formula  symmetry  case  functional  remark  result  experiment
Ti₃CrMo₂N₆  P6̄, no. 174  -  AM05  -  magnetic moment per atom 0.0 μB per atom  -
B2 iron rhodium  Pm3̄m, no. 221  (110) slab, 10.6 Å film  GGA-PBEsol  -  vacuum work function 4.9 eV  -
LiSbSe₂  P2₁/m, no. 11  (010) slab, 11.5 Å film  GGA-PBE  -  VBM depth below vacuum 4.9 eV  -
NiO  Fm-3m  (110) surface, 5.7 Å film  optB86b-vdW  doubtful: it includes the strain energy of another functional's geometry  surface energy per unit area 1.1 J/m2  -
SnGeSe₃S  P1, no. 1  -  PET-OMat-S (machine-learned potential)  -  Voigt–Reuss–Hill shear modulus 7.79 GPa; E_VRH 19.21 GPa; highest Γ-point phonon frequency of the simulation cell 347.0 cm^-1; alloy formation enthalpy from the I4̄ parent compounds SnGeS₄ and SnGeSe₄ 1.635 meV per atom  -
W3GeSi5  Fmm2  neutral Si vacancy (next to 1 Ge, 4 Si and 5 W), 27-atom cell, from the pure elements  GGA-PBEsol  -  defect formation enthalpy ΔH_f 2.7 eV  -
Ga2TeSe  -  neutral Se-on-Te antisite in a sheet, 36-atom cell  GGA-PBE  -  computed width of the largest electronic gap close to E_F 1.338 eV; computed occupied-unoccupied gap 1.338 eV  -
LuTlAsCl  R3m, no. 160  two-dimensional crystal, 4 layers  PBEsol+D3(BJ)  doubtful  CBM depth below vacuum 5.0 eV  -
SiGe₂N₄  P2₁/m, no. 11  Al_Si center, 1 in 4  PBE+D3  doubtful: the moment doesn't fit the electron count, so bands are partly filled on this k-mesh  total spin moment per cell 0.778 Bohr magnetons; largest local spin magnetic moment μ_spin 0.194 Bohr magnetons  -
Co₄Pt₂Ni  C2/m, no. 12  -  optB88-vdW  -  electronic density of states near the Fermi level (within about 0.2 eV) 1.200 states/eV per atom; spin polarisation near the Fermi level -62.52 %; largest local spin magnetic moment μ_spin 1.705 Bohr magnetons  -
MgCdS₂  P3m1, no. 156  (112̄0) slab, 4.0 Å film  HSE06@PBE  -  CBM depth below vacuum 3.2 eV  -
EuB₆ (europium hexaboride)  Pm3̄m, no. 221  (110) slab, 11.7 Å film  GGA-PBEsol  -  magnetic moment per atom 1.0 μB per atom  -
alpha-zirconium  -  (101̄0) slab, 5.5 Å film  PET-OMAD-S (machine-learned potential)  doubtful: the cell's symmetry or starting geometry may have kept it from a lower structure  surface energy per unit area 1.6 J/m2  Zr (α (hcp), P63/mmc): mean surface energy 1.9 J/m²
Te₂MoO₉  Cmmm, no. 65  -  GGA-PBE  doubtful  electronic density of states near the Fermi level (within about 0.4 eV) 0.117 states/eV per atom  -
SrCaSi  Pnma, no. 62  (001) slab, 13.5 Å film  GGA-PBE  -  computed E_g (direct) 0.588 eV  -
CoAuAs₂S₂  P2₁, no. 4  (100) slab, 11.8 Å film  GGA-PBEsol  doubtful: it includes the strain energy of another functional's geometry  surface energy per unit area 0.8 J/m2  -
InAl₂P₂As  P3m1, no. 156  (112̄0) slab, 4.0 Å film  HSE06@PBE  -  VBM depth below vacuum 6.1 eV  -
RbAsF₆ (rubidium hexafluoroarsenate)  R3̄, no. 148  -  LAK  doubtful: it includes the strain energy of another functional's geometry  ΔH_f -2.7 eV per atom  -
GaAlAsSb  P3m1  Si substituting for Ga, 1 in 9  SevenNet-l3i5 (machine-learned potential)  -  substitutional energy 0.9 eV  -
m-zirconium oxide  -  (010) slab, 10.4 Å film  GGA-PBE  doubtful: it includes the strain energy of another functional's geometry  surface energy per unit area 2.2 J/m2  ZrO2 (monoclinic, P21/c): mean surface energy 3.4 J/m² (surface enthalpy, anhydrous surface, averaged over facets, calorimetry on nanoparticles)
HfNb3C4  R-3m  Zr substituting for Hf, 1 in 4  r²SCAN  -  electronic density of states near the Fermi level (within about 0.4 eV) 0.316 states/eV per atom  -
HfSSe  P3m1, no. 156  two-dimensional crystal, 4 layers  PBE0@PBE  -  VBM depth below vacuum 6.5 eV  -
WMoS2Se2  Cm  -  LDA  doubtful: it includes the strain energy of another functional's geometry  ΔH_f -0.9 eV per atom  -
AgSiF6  P-1  sheet, 2 layers  vdW-DF-cx  -  energy of cleavage 0.7 J/m2  -
GaIn₂P₂As  P3m1, no. 156  Zn_Ga center, 1 in 4  GGA-PBE  -  computed width of the largest electronic gap close to E_F 0.704 eV; computed occupied-unoccupied gap 0.000 eV  -
Al₃Ga₃As₄Sb₂  Cm, no. 8  -  r2SCANh  doubtful: it includes the strain energy of another functional's geometry  alloy formation enthalpy from the Imm2 parent compounds Al₃As₂Sb and Ga₃As₂Sb 2.330 meV per atom  -
HfSn₂Se₆  C2/m, no. 12  two-dimensional crystal, 2 layers  PBE+D3(BJ)  -  mean nearest-neighbour distance 2.700 Å; thickness excluding van der Waals radii 9.307 Å; mean interlayer d-spacing 6.090 Å  -
Ti2CrN3  P-3m1  Mo substituting for Ti, 1 in 8  GGA-PBEsol  -  electronic density of states near the Fermi level (within about 0.4 eV) 0.454 states/eV per atom; spin polarisation near the Fermi level 9.59 %; total spin moment per cell 9.875 Bohr magnetons; largest local spin magnetic moment μ_spin 2.328 Bohr magnetons  -
stishovite (SiO2)  P42/mnm  (001) surface, 6.7 Å film  HSE06@PBE  -  computed E_g 4.2 eV  bulk SiO2 (P42/mnm): optical gap 8.75 eV (single crystal, 290 K, optical absorption threshold)
Cs2PtCl6  Fm-3m  neutral Cs vacancy, 36-atom cell, from the pure elements  r2SCAN+D3(BJ)  doubtful: it includes the strain energy of another functional's geometry  defect formation enthalpy ΔH_f 6.4 eV  -
Cd₃S₂Se  P3̄m1, no. 164  (112̄0) slab, 3.9 Å film  r²SCAN  -  mean nearest-neighbour distance 2.510 Å; geometric slab thickness excluding atomic radii 2.516 Å; shortest interatomic distance 2.482 Å  -
Ta₂AsP  Imm2, no. 44  (010) slab, 5.1 Å film  GGA-PBE  -  computed E_g 0.0 eV  -